Simulation summary

LDA+SOC run on Co1 Hf3 S1 Se1 Ti3 (No. 174) finished: DOS near EF (about ±0.2 eV) = 0.668 states/eV per atom
DFT-HSE06 run on Mg5 S4 Sn1 Te2 (No. 156) finished: theoretical density = 3.107 g/cm3, average nearest-neighbor distance = 2.557 angstrom, unit-cell parameter a = 4.243 angstrom, c lattice constant = 21.38 angstrom, mean distance d_avg of the 4 nearest atoms from the Sn site = 2.810 angstrom
HSE06+D3 run on C14H6Mn2O6 (No. 2), under an applied pressure of 3 GPa finished: volume per atom = 10.3 Å³/atom; vs experimental value: C14H6Mn2O6 (P-1) at ambient pressure: volume = 12.14 Å³/atom (150 K, diffraction)
Stillinger-Weber (force field) run on Hg3SeTe2 (I-4m2) finished: volume per atom = 31.8 Å³/atom
DFT (LDA) run on ordered In0.5Ga0.5As0.5Sb0.5 (No. 156) finished: volume per atom = 27.6 Å³/atom
WC run on Co-Cu compound Co3Cu7 (No. 12) finished: DOS near EF (about ±0.2 eV) = 0.975 states/eV per atom, spin polarization near the Fermi level = -66.64 %, largest on-site spin moment = 1.554 Bohr magnetons
SevenNet-0 (machine-learned potential) run on UAuSb2 (P4/nmm) finished: volume per atom = 23.9 Å³/atom
r²SCAN+D4 run on Bi2S3 (P21/m), on the lattice of Bi2Se3 finished: strong optical absorption onset E_onset at 10 μm⁻¹ = 2.251 eV, reflectivity at 589 nm = 37.23 %, refractive index at 589 nm = 4.102, k (589 nm) = 0.327, refractive index at 193 nm = 0.995, k (193 nm) = 1.504